L12-ordered Pt$_{3}$Cr | GGA-PBEsol | mean atomic volume 14 Å³/atom [experimental value: volume = 14.52 Å³/atom (diffraction)]